When Hf3Al2B4 [R32] (+1.6% uniaxial strain along [1-100], other dimensions held) is calculated with r2SCAN meta-GGA (remark: without LO-TO splitting), the ω$_{max}$(Γ) is 724 cm⁻¹.

We ran r2SCAN+D3(BJ)-ATM on TiZrSr$_{2}$O$_{6}$ [C2/m] ((001)-plane biaxial strain: +0.8%) and found that its minimum optical phonon frequency ω$_{min}$ at the Γ point (imaginary modes negative) is 47.86 cm⁻¹, its mean electronic dielectric constant ε$_{∞}$ is 4.839 and its direction-averaged n(0) is 2.200.

We ran DFT (PBEsol) on AuCd [R-3m] and found that its mean density of states in a window of roughly ±0.2 eV centred on E$_{F}$ is 0.307 states/eV per atom, its G$_{H}$ is 20.68 GPa, its modulus of elasticity (Hill average) is 58.63 GPa, its elastic modulus C$_{11}$ is 139.7 GPa, its elastic modulus C$_{12}$ is 101.0 GPa and its elastic modulus C$_{13}$ is 102.9 GPa.

We ran r2SCAN meta-GGA on Bi$_{4}$YLa$_{3}$ [Cmmm] and found that its maximum first-shell bond length around lanthanum is 3.346 angstrom.

When AgLa$_{2}$Mg [Fm$\bar{3}$m] is calculated with r2SCAN meta-GGA, the formation energy is -0.13 eV atom⁻¹.

We ran PBEsol on HSE06 bands + spin-orbit coupling on zinc-blende boron phosphide ((111)-plane biaxial strain: -3.6%) and found that its directionally averaged electron mobility at 300 K is 590.0 cm2/V·s, its directionally averaged electron mobility in the plane of the applied strain at T = 300 K is 429.9 cm2/V·s, its mobility of electrons along the normal to the strained plane at T = 300 K is 910.1 cm2/V·s, its μ$_{p}$ at 300 K (isotropic average) is 1780 cm2/V·s, its mean mobility of holes parallel to the strained plane at 300 K is 2268 cm2/V·s and its hole mobility μ$_{h}$ normal to the plane of strain at 300 K is 804.0 cm2/V·s. When BP (F-43m) is measured, the hole mobility is 500 cm²/(V s) (1e+18 carriers per cm³, 295 K). When unstrained BP (zincblende, F-43m) is measured, the electron mobility is 120 cm²/(V s).

We ran DFT-LDA on Mg$_{3}$NCl$_{2}$I [Pm] and found that its volume is 22.7 Å^3/atom.

We ran DD-r2SCANH on In2AlN3 [P-3m1] (at 6 GPa) and found that its computed smallest valence-to-conduction band gap at the same k-point is 2.739 eV.